compound & symmetry & case & method & calculated energy band gap [eV] & observed \\
\hline
zinc-blende InP & F-43m & - & GLLB-SC & 1.67 & band gap 1.42 eV (zincblende) \\
Cd3SeTe2 & P3m1, No. 156 & at 1.5 GPa & PBEsol+D3(BJ) & 0.34 & - \\
lead tin telluride Pb4SnTe5 & C2/m, No. 12 & (100) plane strained biaxially by -0.5% & DFT-PBEsol & 0.35 & Pb0.8Sn0.2Te (alloy, Fm-3m): band gap 0.21 eV (300 K, p-type, near-surface region, from extrapolation of capacitance curve, electrolyte capacitance-voltage) \\
HfZrCN & R3m & -3.6% biaxial strain in the (10-10) plane & DFT-PBE & 0.00 & - \\
yttrium indium gallium oxide Y2InGaO6 & P-6m2, No. 187 & - & DFT-PBE & 2.40 & - \\
Zr2NbO6 & P-3m1 & +1% biaxial strain in the (0001) plane & DFT-PBE & 0.00 & - \\
MgS & F-43m & -0.75% uniaxial strain along [111] & PBE+D3(BJ) & 3.54 & - \\
Ge2SSe3 & - & nanosheet & DFT (LDA) & 0.00 & - \\
InGa3O6 & Cm & - & DFT-HSE06 & 3.30 & (In0.25Ga0.75)2O3 (alloy): band gap 4.55 eV (PLD film) \\
elpasolite Cs2LiYCl6 & - & under uniaxial strain of -2.4% in the [001] direction & DFT (LDA) & 4.64 & unstrained Cs2LiYCl6 (Fm-3m): band gap 7.5 eV (estimate from optical spectroscopy) \\
Na2Se & P63/mmc & at 0.5 GPa & DFT-PBEsol & 1.05 & - \\
Pb2ZrTiO6 & P4/mmm & on the lattice of Ba2ZrTiO6 & DFT-PBE & 1.50 & - \\